Within LDA, MgHg2SeTe2 in P3m1 is found to have an atomic volume of 30.9 Å³ per atom.

orthorhombic intermetallic CdAgCu in Imma, orthorhombic (+1% equibiaxial strain in (010)) was studied in PBEsol, where its calculated band gap equals 0.00 eV.

Within PBE+D3(BJ), Mg10AlBi in C2 is found to have an atomic volume of 21.8 Å³ per atom.

In the lab, unstrained Cs2HfI6 (Fm-3m) shows a volume of 43.46 Å³/atom (diffraction). vacancy-ordered double perovskite cesium hafnium iodide (+1% equibiaxial strain in (110)) was studied in PBEsol, where its atomic volume equals 43.1 Å³ per atom.